First-principles data

Formula & Symmetry & System & observed & Method & Remark & Result \\
\hline
orthorhombic GeS & Pnma & sheet, 4 layers & - & rev-vdW-DF2 & doubtful & hole mass (harmonic mean over directions) 2.231 m_e \\
silicon carbide (SiC) & Ama2 & (100)-oriented surface, t_film = 5.7 Å & SiC (hexagonal, P63mc): mean surface energy = 3 J/m² & AM05 & doubtful: it includes the strain energy of another functional's geometry & surface energy 0.26 J/m² \\
titanium orthosilicate (TiSiO4) & Cmmm & (100)-oriented surface, t_film = 9.4 Å & - & MACE-MPA-0+D3(BJ) (machine-learned potential) & - & surface energy 1.17 J/m² \\
Ta2O5 & Cmmm & (010) surface, 13.1 Å film & - & PBE & - & ionization energy 5.60 eV \\
AuIn4 & Ccce & (110) surface, 11.4 Å film & - & PBEsol & - & density of states within about 0.2 eV of the Fermi level 0.388 states/eV per atom \\
Ba3MgNb2O9 & P-3m1 & neutral Ba vacancy (site 1 of 2), 30-atom cell, from the pure elements & - & LAK & doubtful: it includes the strain energy of another functional's geometry & formation energy 9.67 eV \\
Ti2SiGe3 & C2 & (100) surface, 4.3 Å film & - & PBEsol & - & density of states within about 0.2 eV of the Fermi level 0.754 states/eV per atom \\
WSiC2 & R3m & - & - & r²SCAN & - & density of states within about 0.2 eV of the Fermi level 0.386 states/eV per atom; mean Fermi velocity 3.411 10⁵ m/s \\
α-cristobalite GeO2 & P41212 & - & GeO2 (P42/mnm): volume = 9.26 Å³/atom (diffraction) & MACE-MPA-0+D3(BJ) (machine-learned potential) & - & volume 14.9 Å³ per atom \\
W2MoS3Te3 & - & free-standing 2D crystal & - & PBEsol & doubtful & ionization energy 5.75 eV \\
zirconium carbosulfide MAX phase & - & neutral C on the S site, 32-atom supercell & - & PBEsol & - & mean outward shift of the defect site's first shell of neighbours -0.139 Å; largest shift of a host atom 0.141 Å \\
vanadium tungsten silicide VWSi4 & C2/m & - & - & MACE-MPA-0 (machine-learned potential) & - & shear modulus (Hill average) 151.1 GPa; Young's modulus (Hill average) 374.5 GPa \\
L12 Co3Ta (111) & - & t_film = 6.2 Å & - & WC & - & work function 5.06 eV \\
TaN & P-62m & (10-10) surface, 15.0 Å film & - & optB88-vdW & - & density of states within about 0.2 eV of the Fermi level 0.366 states/eV per atom \\
rutile-type zirconia & P42/mnm & - & ZrO2 (P21/c): band gap = 5.5 eV & SCAN & - & calculated band gap 4.03 eV \\
hafnium zirconium carbide HfZrC & Pmn21 & (100)-oriented surface, t_film = 6.6 Å & - & PET-OMat-S (machine-learned potential) & - & surface energy 2.27 J/m² \\